AuCu3-type YbSn3: calculated and measured properties

Volume: calculated: DFT-PBEsol 24.8 Å³/atom; SevenNet-l3i5 (machine-learned potential) 26.5 Å³/atom; DFT-r2SCAN 25.67 Å³/atom | measured: 28.72 Å³/atom (diffraction); 25.68 Å³/atom (diffraction)
Formation energy: calculated: SevenNet-l3i5 (machine-learned potential) -0.431 eV/atom; DFT-r2SCAN -0.418 eV/atom; DFT-PBEsol -0.547 eV/atom | measured: -45.86 kcal/mol, or -0.4972 eV/atom (formation enthalpy, AuCu3 type, 298 K, DTA); -42.1 kcal/mol, or -0.4564 eV/atom (formation enthalpy, AuCu3 type)
Lattice constant a: calculated: DFT-r2SCAN 4.68 Å | measured: 4.68 Å (AuCu3-type simple cubic); 4.683 Å (diffraction); 4.861 Å (diffraction); 4.681 Å (experimental value quoted from Iandelli and Palenzona)